DFT results

Within DFT (r2SCAN), SnSi7C8 (P3m1) is found to have a ΔH_f of -0.14 eV atom⁻¹. KBiSn2O6 (P4/mmm) was studied in HSE03, where its computed bandgap energy equals 3.13 eV. cobalt monoaluminide (R-3m) (spins ferromagnetic) was studied in DFT (PBE), where its lattice parameter along the a axis equals 2.713 angstrom, its c lattice constant equals 11.63 angstrom, its D_calc equals 5.773 g/cc and its mean nearest-neighbour (NN) spacing equals 2.492 angstrom. As measured, CoAl (Pm-3m) has a density of 6.04 g/cm³. BaC8 (Fddd) was studied in PET-OMAD-S (machine-learned potential), where its volume per atom equals 12.4 Å3/atom. GeBiSbSe4 (R3m) was studied in rev-vdW-DF2, where its volume per atom equals 25.3 Å3/atom. K2Sn2PSb (P3m1) was studied in DFT (PBE), where its modulus of rigidity (Hill average) equals 14.46 GPa, its Young's modulus (Voigt–Reuss–Hill average) equals 36.03 GPa, its C11 equals 48.09 GPa, its C12 equals 14.37 GPa and its C13 equals 13.89 GPa. cobalt ferrite (Fd-3m) was studied in optB86b-vdW, where its computed bandgap energy equals 0.00 eV. Within DFT (PBEsol), Al6PAs2Sb3 (P3m1) (+1.5% biaxial strain in the (0001) plane) is found to have an ε_zz (z normal to the (0001) plane) of -0.806 %. Within DFT (PBE), lead hafnium oxide (R3m) (-1% biaxial strain in the (0001) plane) is found to have an E_strain of 2.716 meV per atom and an average in-plane normal stress (+ tensile, − compressive) of -2.800 GPa. Within AM05, Na2TaNbO6 (R3) is found to have an electron band mass of 0.72 m0. Within DFT (PBEsol), Y2Zn17 (R-3m) (+2.4% uniaxial strain along [0001]) is found to have a lattice parameter along the a axis of 8.772 angstrom, a c lattice constant of 13.19 angstrom, a D_calc of 7.307 g/cc, a mean nearest-neighbour (NN) spacing of 2.606 angstrom, a minimum first-shell coordination distance d_min of Y of 3.097 angstrom and a longest Y–neighbour distance in the first coordination sphere of 3.425 angstrom. As measured, unstrained Y2Zn17 (R-3m) has a = 8.971, c = 13.139 Å (single crystal, single-crystal diffraction). NaCl-type scandium monosulphide was studied in DFT (PBE), where its compression modulus equals 100 GPa. Within DFT (PBE), HgSiBi2 (P3m1) (at 1.5 GPa) is found to have a volume per atom of 34.7 Å3/atom. Ca2TiZrO6 (P4/mmm) was studied in SevenNet-l3i5 (machine-learned potential), where its C44 equals 69.11 GPa, its ν_H equals 0.278, its isotropic aggregate V_P equals 8.403 km s⁻¹, its polycrystalline shear wave velocity equals 4.660 km s⁻¹ and its θ_D from elastic constants equals 655.8 K. Within DFT (r2SCAN), B2 MgY (Pm-3m) is found to have a density of states within about 0.2 eV of the Fermi energy of 1.136 states/eV per atom and an average Fermi velocity of 3.446 10⁵ m/s. Li2PbSiO4 (P3121) was studied in PBE0@PBE, where its computed E_g^dir equals 5.075 eV. Within DFT (r2SCAN), CdAlS2F (P4/mmm) (on the lattice of PbAlS2F) is found to have a density of states within about 0.2 eV of the Fermi energy of 0.119 states/eV per atom. NbMoPt2 (Pm) (-2% biaxial strain in the (001) plane) was studied in DFT (PBEsol), where its volume per atom equals 15.2 Å3/atom. Within DFT (PBE), 21R-SiC (R3m) is found to have a volume per atom of 10.5 Å3/atom. As measured, SiC (P3m1) has a volume of 10.33 Å³/atom (diffraction). Ge4Si3C3 (R3m) (at 1.5 GPa) was studied in DFT (PBEsol), where its density of states within about 0.2 eV of the Fermi energy equals 0.266 states/eV per atom. Within DFT (PBEsol), Sr2ZnOsO6 (Fm-3m) is found to have a density of states within about 0.2 eV of the Fermi energy of 0.370 states/eV per atom, a spin polarization near the Fermi level of 78.98 % and a largest local magnetic moment (spin contribution) of 1.271 Bohr magnetons. Within DFT (PBE), BaCaZr2O6 (Pmm2) is found to have a computed E_g^dir of 3.549 eV. YSc2InN4 (Pmm2) (-1% biaxial strain in the (001) plane) was studied in PET-OMAD-S (machine-learned potential), where its volume per atom equals 12.1 Å3/atom. TiC2O6 (C222) was studied in DFT (PBE), where its lowest Γ-point phonon frequency excluding acoustic modes (imaginary reported as negative) equals -97.88 cm^-1 and its average electronic part of the relative permittivity equals 3.931. Within DFT (PBEsol), Mn2CoNi (Pmmm) (-1.5% biaxial strain in the (001) plane) is found to have a volume per atom of 10.4 Å3/atom. lithium metaniobate (P4mm) was studied in DFT (PBE), where its lowest Γ-point phonon frequency excluding acoustic modes (imaginary reported as negative) equals 168.0 cm^-1 and its average electronic part of the relative permittivity equals 4.551. In experiments on LiNbO3 (R3c), the electronic permittivity is 4.5 (single crystal, at 1060 nm, square of refractive index at 1.06 um). Au2Pb (Fd-3m) (+1.2% biaxial strain in the (110) plane) was studied in DFT-LDA, where its lowest Γ-point phonon frequency excluding acoustic modes (imaginary reported as negative) equals -27.55 cm^-1. Ga4Al3N4Sb3 (Cm) was studied in MACE-MPA-0 (machine-learned potential) (remark: doubtful: it relaxed to a cell whose proportions differ from the given one's by over 8%), where its compression modulus equals 77 GPa. Within hybrid DFT (HSE06), TiGe (F-43m) (on the lattice of SnGe) is found to have a computed bandgap energy of 0.89 eV. Within DFT (PBEsol), ditantalum pentoxide (Cmmm) (-0.5% biaxial strain in the (001) plane) is found to have a volume per atom of 13.7 Å3/atom. In the lab, unstrained Ta2O5 (Pmmm) shows a volume of 12.73 Å³/atom (diffraction). C54 titanium disilicide (Fddd) was studied in DFT (PBE), where its density of states within about 0.2 eV of the Fermi energy equals 0.372 states/eV per atom. HfZr2MoC2N2 (Cm) (+1.5% biaxial strain in the (001) plane) was studied in DFT (PBEsol), where its volume per atom equals 12.3 Å3/atom.